{"formula": "Li2Mn2GaTe5", "sg": "P21, no. 4", "xc": "r²SCAN", "formation enthalpy [eV atom⁻¹]": -0.65}
{"formula": "copper monoiodide", "sg": "P-3m1, no. 164", "xc": "r²SCAN+rVV10", "formation enthalpy [eV atom⁻¹]": -0.18, "expt.": "CuI (F-43m): formation enthalpy -67.8 kJ/mol (298.15 K)"}
{"formula": "BaLa2Ge5", "sg": "Fdd2, no. 43", "xc": "HSE06", "formation enthalpy [eV atom⁻¹]": -0.72}
{"formula": "SrNb2", "sg": "Fd-3m, no. 227", "xc": "r²SCAN", "formation enthalpy [eV atom⁻¹]": 0.81}
{"formula": "Pr5GdO8", "sg": "P3m1, no. 156", "xc": "r²SCAN", "formation enthalpy [eV atom⁻¹]": -3.38}
{"formula": "iron orthovanadate", "sg": "Cc, no. 9", "xc": "r²SCANh", "formation enthalpy [eV atom⁻¹]": -2.17, "expt.": "FeVO4 (P-1): formation enthalpy -277.72 kcal/mol (298 K)"}
{"formula": "BiGaTiS5", "sg": "P3, no. 143", "xc": "r²SCAN+rVV10", "formation enthalpy [eV atom⁻¹]": -0.92}
{"formula": "FeGaPo2", "sg": "P2/c, no. 13", "xc": "r²SCAN", "formation enthalpy [eV atom⁻¹]": -0.07}
{"formula": "AuRuF7", "sg": "Pnma, no. 62", "xc": "r²SCAN+rVV10", "formation enthalpy [eV atom⁻¹]": -1.63}
{"formula": "SiS3", "sg": "P-1, no. 2", "xc": "r²SCAN+rVV10", "formation enthalpy [eV atom⁻¹]": -0.55}
{"formula": "NaCo2InIr2S8", "sg": "P-1, no. 2", "xc": "r²SCAN+rVV10", "formation enthalpy [eV atom⁻¹]": -0.53}
{"formula": "Rh2WO7", "sg": "Pmm2, no. 25", "xc": "r²SCAN+rVV10", "formation enthalpy [eV atom⁻¹]": -1.29}
{"formula": "ZrRu2O5", "sg": "Pmn21, no. 31", "xc": "r²SCAN", "formation enthalpy [eV atom⁻¹]": -1.93}
{"formula": "HfTiO4", "sg": "I41md", "case": "no spin", "xc": "r²SCAN", "formation enthalpy [eV atom⁻¹]": -3.51, "expt.": "HfTiO4 (orthorhombic alpha-PbO2 type, disordered, Pbcn): formation enthalpy -3.513 eV/atom (powder, 298 K, oxide-melt solution calorimetry with tabulated oxide enthalpies)"}
{"formula": "PtTi2Te4", "sg": "C2/m", "xc": "r²SCAN+rVV10", "formation enthalpy [eV atom⁻¹]": -0.67}
{"formula": "CsBiSe3", "sg": "P-1, no. 2", "case": "non-spin-polarized", "xc": "r²SCAN", "formation enthalpy [eV atom⁻¹]": -0.72}
{"formula": "CuCdSi3As5", "sg": "C2221, no. 20", "xc": "r²SCAN+rVV10", "formation enthalpy [eV atom⁻¹]": -0.10}
{"formula": "ScFe3Al2", "sg": "C2/m", "xc": "r²SCAN", "formation enthalpy [eV atom⁻¹]": -0.12}
{"formula": "Sc2MoFe3", "sg": "R-3m, no. 166", "xc": "r²SCAN", "formation enthalpy [eV atom⁻¹]": -0.07}
{"formula": "LiScMg2Cr4Si4", "sg": "Pm, no. 6", "xc": "r²SCAN", "formation enthalpy [eV atom⁻¹]": -0.21}
{"formula": "PtO(OH)2", "sg": "P212121, no. 19", "xc": "r²SCAN", "formation enthalpy [eV atom⁻¹]": -0.75}
{"formula": "CrC3O6", "sg": "Pnnn, no. 48", "xc": "r²SCAN+U+rVV10", "formation enthalpy [eV atom⁻¹]": -1.44}
{"formula": "Ca3MoO5", "sg": "Cc, no. 9", "xc": "HSE06", "formation enthalpy [eV atom⁻¹]": -2.64}
{"formula": "Co5SiP2", "sg": "Amm2, no. 38", "xc": "r²SCAN+rVV10", "formation enthalpy [eV atom⁻¹]": -0.29}
{"formula": "AgCuRhTiO4", "sg": "Pm, no. 6", "xc": "r²SCAN+U", "formation enthalpy [eV atom⁻¹]": -1.60}
{"formula": "Co2HfGe", "sg": "Pnma, no. 62", "xc": "r²SCAN", "formation enthalpy [eV atom⁻¹]": -0.33}
{"formula": "YSnVS5", "sg": "P21/m, no. 11", "xc": "r²SCAN+rVV10", "formation enthalpy [eV atom⁻¹]": -1.31}
{"formula": "La2CoTiS5", "sg": "Cmc21, no. 36", "xc": "r²SCAN+rVV10", "formation enthalpy [eV atom⁻¹]": -1.92}
{"formula": "FeCoGe4", "sg": "P4/nbm, no. 125", "xc": "r²SCAN", "formation enthalpy [eV atom⁻¹]": 0.11}
{"formula": "MnCo3Ni3B3", "sg": "P63mc, no. 186", "xc": "r²SCAN", "formation enthalpy [eV atom⁻¹]": -0.19}
{"formula": "tetragonal InTe", "sg": "I4/mcm", "xc": "r²SCAN+rVV10", "formation enthalpy [eV atom⁻¹]": -0.37, "expt.": "formation enthalpy -17.2 kcal/mol (298 K)"}
{"formula": "VAl3C3", "sg": "P63/mmc, no. 194", "xc": "r²SCAN", "formation enthalpy [eV atom⁻¹]": -0.20}